triclinic TaNbAsP (P1, No. 1), Hf$_\text{Nb}$ (next to 2 As and 4 P), on 1 of 12 sublattice sites / TM (remark: doubtful: it includes the strain energy of another functional's geometry) / substitution energy: -0.35 eV
FeCo2B (Pna21) / SCAN+rVV10 (remark: doubtful: it includes the strain energy of another functional's geometry) / formation energy: -0.17 eV/atom
monoclinic Fe$_{8}$Pt$_{2}$NiPd (C2/m, No. 12) / DFT-PBEsol / density: 11.26 g/cm³ / mean distance to the nearest neighbour: 2.544 Å / lattice constant a: 7.267 Å / lattice constant b: 7.267 Å / lattice constant c: 5.881 Å / β of the conventional cell: 107.9 °
monoclinic CaY$_{2}$ZrAs$_{4}$ (P2/m, No. 10) / DFT (r2SCAN) / lattice constant a: 6.999 Å / lattice constant b: 4.055 Å / lattice constant c: 7.074 Å
trigonal HgBr$_{2}$ (P$\bar{3}$m1, No. 164), Va$_\text{Br}^{×}$, Br-rich environment, 27 atoms per supercell / HSE06+D3(BJ) (remark: doubtful: it includes the strain energy of another functional's geometry) / formation energy: 2.98 eV
rhombohedral Pd$_{3}$Ni$_{4}$ (11$\bar{2}$0) surface (R3m, No. 160), slab thickness = 6.6 Å / MEAM (force field) / surface energy: 1.69 J/m2
cubic TaRuFeAl (F$\bar{4}$3m, No. 216), Fe$_\text{Ta}^{×}$, 32-atom supercell, elemental reference states / PET-OMat-S (machine-learned potential) / formation energy: 1.50 eV
tetragonal IrZnGa$_{4}$ (I4/mcm, No. 140), Zn$_\text{Ga}^{×}$, 24-atom host supercell / hybrid DFT (HSE06) / density of states within about 0.4 eV of the Fermi level: 0.346 states/eV per atom
monoclinic LiAuHg$_{4}$In$_{2}$S$_{8}$ (Pm, No. 6) / DFT (r2SCAN) (remark: doubtful: the cell and its end members may not have kept one structure) / energy of mixing from LiHg2InS4 and AuHg2InS4 in the Pmn21 structure: 0.811 meV/atom
rhombohedral LaRhCuZn (11$\bar{2}$0) surface (R3m, No. 160), slab thickness = 8.5 Å / MS-PBEl (remark: doubtful: it includes the strain energy of another functional's geometry) / surface energy: 1.14 J/m2
BaInTeO6 (P312), neutral O vacancy, 27-atom cell / optPBE-vdW / density of states within about 0.4 eV of the Fermi level: 0.608 states/eV per atom
Zr$_{12}$S$_{6}$Se$_{17}$Cl, 2D sheet / DFT-PBEsol / lattice constant a: 12.80 Å / lattice constant b: 22.17 Å / height between the outermost atoms: 3.261 Å
rhombohedral NaLaTl$_{2}$I$_{6}$ (R3, No. 146) / hybrid DFT (HSE06) / theoretical widest gap near the Fermi level: 4.052 eV / theoretical gap between filled and empty levels: 4.052 eV
Sc8Si4Te3Se (R-3m) / DFT-PBEsol / formation energy: -1.03 eV/atom
orthorhombic Sr$_{2}$OTe (100) surface (Cmcm, No. 63), slab thickness = 10.6 Å / HISS / theoretical smallest direct gap: 2.191 eV
rhombohedral Zr$_{17}$ZnO$_{18}$ (R3, No. 146) / r2SCAN+SOC / density of states within about 0.4 eV of the Fermi level: 0.245 states/eV per atom
orthorhombic Li$_{3}$TaNb$_{2}$Co$_{3}$Al$_{3}$ (Imm2, No. 44) / evGW0@PBEsol / theoretical band gap: 0.61 eV
HfZrMoSi2 (Cmmm) / DFT (r2SCAN) / theoretical band gap: 0.00 eV
Ag2CuAl (P2/m), neutral C interstitial, 32-atom cell, from the pure elements / r2SCAN+SOC (remark: doubtful: it includes the strain energy of another functional's geometry) / formation energy: 2.37 eV
monoclinic ZrReS$_{4}$ (C2/m, No. 12) / rVV10 (remark: without LO-TO splitting) / highest zone-center phonon: 375 cm-1
rhombohedral Mn$_{2}$Fe$_{2}$Co (0001) surface (R$\bar{3}$m, No. 166), slab thickness = 9.9 Å / DFT-PBEsol / surface energy: 3.01 J/m2
CuNiO2 (C2/m), (100) surface, 9.7 Å film / DFT-PBEsol / work function: 4.83 eV
scheelite-type KRuO$_{4}$ / DFT-PBEsol / volume: 16.7 Å³/atom [experiment: volume = 17.03 Å³/atom (diffraction)]
orthorhombic LaPtGe$_{2}$ (001) surface (Cmcm, No. 63), slab thickness = 8.8 Å / hybrid DFT (HSE06) (remark: doubtful: it includes the strain energy of another functional's geometry) / surface energy: 1.02 J/m2
rhombohedral BaSrPtGe (11$\bar{2}$0) surface (R3m, No. 160), slab thickness = 11.0 Å / DFT (LDA) / density of states within about 0.2 eV of the Fermi level: 0.823 states/eV per atom
Hf$_{4}$C$_{3}$N, (110) thin film, ~11 Å slab cut parallel to {100} of the cubic parent structure, with Si occupying the outermost C sites / DFT-PBEsol / density of states within about 0.2 eV of the Fermi level: 0.273 states/eV per atom
triclinic Ba$_{5}$Bi$_{2}$P (P$\bar{1}$, No. 2) / r2SCAN+SOC / density of states within about 0.4 eV of the Fermi level: 0.572 states/eV per atom
cubic Ba$_{2}$TiNbO$_{6}$ (Fm$\bar{3}$m, No. 225), Cd$_\text{Ti}$, on 1 of 4 sublattice sites / DFT (r2SCAN) / substitution energy: 4.63 eV
orthorhombic Ba$_{3}$Sr$_{2}$Ca (Cmmm, No. 65), O$_\text{i}^{×}$, 24-atom supercell, elemental reference states / r2SCAN+D3(BJ) (remark: doubtful: it includes the strain energy of another functional's geometry) / formation energy: -5.53 eV
L12 Fe$_{3}$Pt (Pm$\bar{3}$m, No. 221), Au$_\text{Pt}$, on 1 of 8 sublattice sites / BEEF-vdW (remark: doubtful: it includes the strain energy of another functional's geometry) / substitution energy: 0.89 eV
trigonal BaRhSbO$_{6}$ (P312, No. 149) / SevenNet-l3i5 (machine-learned potential) / elastic constant C44: 33.61 GPa / Poisson's ratio (Hill average): 0.317
tetragonal PtAu$_{4}$Cu$_{5}$ (101) surface (P4/mmm, No. 123), slab thickness = 11.0 Å / DFT (LDA) (remark: doubtful) / density of states within about 0.2 eV of the Fermi level: 0.395 states/eV per atom